Computed values

- ScAlN2 [P3m1]: r²SCAN cell volume per atom 12.3 Å^3/atom
- Ta2TiCN2 [Pm]: GGA-PBE cell volume per atom 11.4 Å^3/atom
- nickel monosilicide (NiSi) [Pmmn]: PET-OMat-S (machine-learned potential) cell volume per atom 11.6 Å^3/atom [experiment: NiSi (Pnma): volume = 12.09 Å³/atom (diffraction)]
- half-Heusler HfPtGe [F-43m]: PET-OMat-S (machine-learned potential) cell volume per atom 19.6 Å^3/atom
- TaWS2Se2 [P3m1], +1.5% biaxial strain in the (0001) plane: PBE+D3(BJ) cell volume per atom 19.8 Å^3/atom
- Zn2SeTe [Pmn21]: MACE-MPA-0 (machine-learned potential) cell volume per atom 26.6 Å^3/atom
- CdZnTe2 [P3m1]: GGA-PBEsol cell volume per atom 31.1 Å^3/atom
- SnGeSi4N8 [Pm]: GFN1-xTB (tight binding) cell volume per atom 11.7 Å^3/atom
- HfTi3O8 [C222]: GFN1-xTB (tight binding) cell volume per atom 10.7 Å^3/atom
- ZrWMo2Se2Te6 [Pm]: LDA cell volume per atom 24.2 Å^3/atom
- Ag2BiPS4 [C2/m]: PET-OMat-S+D3(BJ) (machine-learned potential) cell volume per atom 19.2 Å^3/atom
- SnSi7 [R3m]: GFN1-xTB (tight binding) cell volume per atom 23.0 Å^3/atom
- Cu2In3Sn [Amm2], 1.5 GPa: GGA-PBEsol cell volume per atom 19.8 Å^3/atom
- PdNiGe2 [Pmn21], +1% axial strain in the [001] direction: GGA-PBEsol cell volume per atom 14.6 Å^3/atom
- MnFePtNi5 [Pmm2]: PET-OMat-S (machine-learned potential) cell volume per atom 11.9 Å^3/atom
- chromium(II) sulfide (CrS) [P63/mmc]: GGA-PBEsol (remark: not the ground state) cell volume per atom 13.4 Å^3/atom [experiment: volume = 14.81 Å³/atom (diffraction)]